At the r²SCAN level, NaLaFeTaO6 in F-43m shows a calculated band gap of 0.89 eV. According to HSE06@PBE, In8Se7S in P3m1 has a calculated band gap of 0.91 eV. At the GGA-PBEsol level, K2SnWO6 in P4/mmm shows a calculated band gap of 0.00 eV. According to r2SCAN+D3(BJ)-ATM, MoReS3Se in P3m1 has a calculated band gap of 0.00 eV. According to GW (G₀W₀@PBE), ordered Ge0.5Si0.5O2 in Cmmm (+2% biaxial strain parallel to (001), zero out-of-plane strain) has a calculated band gap of 4.98 eV. In experiments on unstrained HfO2 (amorphous), the band gap is 5.7 eV (electron energy loss spectroscopy). At the GGA-PBEsol level, t-HfO2 (ε_biax = -0.5% in the (001) plane) shows a calculated band gap of 4.57 eV. According to GGA-PBE, tetrataenite (NiFe) (uniaxial strain ε = +1.6% along [001]) has a calculated band gap of 0.00 eV. According to PBE0@PBE, PbAl2ZrO6 in R32 has a calculated band gap of 4.38 eV. At the HSE level, VWO5 in Pmn21 (+2.4% biaxial strain in the (001) plane) shows a calculated band gap of 1.96 eV. At the r²SCAN level, Rb3TaNb2O9 in Cm (in the K3TaNb2O9 lattice) shows a calculated band gap of 2.34 eV. At the GGA-PBEsol level, ordered Sc0.5In0.5N in P3m1 shows a calculated band gap of 1.34 eV. At the vdW-DF level, Pt2Pd3RuSi3 in Pm shows a calculated band gap of 0.00 eV. Measurements on unstrained GeS0.5Se0.5 (alloy, Pnma) find a band gap of 1.38 eV (polarised absorption and photoreflectance). At the rev-vdW-DF2 level, ordered GeS0.5Se0.5 in Pmn2_1 (ε_biax = -0.5% in the (010) plane) shows a calculated band gap of 0.65 eV. According to PW91, MgZnGe2O6 in R3 has a calculated band gap of 3.02 eV. At the rev-vdW-DF2 level, NbTaSTe3 in P3m1 shows a calculated band gap of 0.00 eV. At the GGA-PBE level, Fe2Co3Pd3 in P-4m2 (on the lattice of Fe2Co3Ni3) shows a calculated band gap of 0.00 eV.